First-principles data

Formula, Space group, Theory, Remark, Result, observed
Sc3GeSe2, Immm, LDA, without LO-TO splitting, highest Γ-point phonon frequency 269 cm-1, -
Al5N2P3, R3m, HISS, -, calculated energy gap 1.17 eV, -
Hf3NbCN3, P3m1, r²SCAN, -, bulk resistivity at room temperature 59.7 uOhm cm, -
Ta2Se (tantalum selenide), P4/nmm, BEEF-vdW, -, density of states within about 0.4 eV of the Fermi energy 0.591 states/eV per atom, -
ScTi2N3 (scandium titanium nitride), Immm, PET-MAD-S 1.6 (machine-learned potential), -, B0 247 GPa, -
6H-CdI2, P3m1, r2SCAN+rVV10, -, average volume per atom 35.9 Å³/atom, CdI2 (R-3m): volume = 35.47 Å³/atom (diffraction)
W-Ni compound WNi4, I4/mmm, LDA (VWN), -, magnetic moment 0.20 μB per atom, -
Sc-Ag-Al compound Sc3AgAl2, P4/mmm, SevenNet-l3i5 (machine-learned potential), without LO-TO splitting, highest Γ-point phonon frequency 260 cm-1, -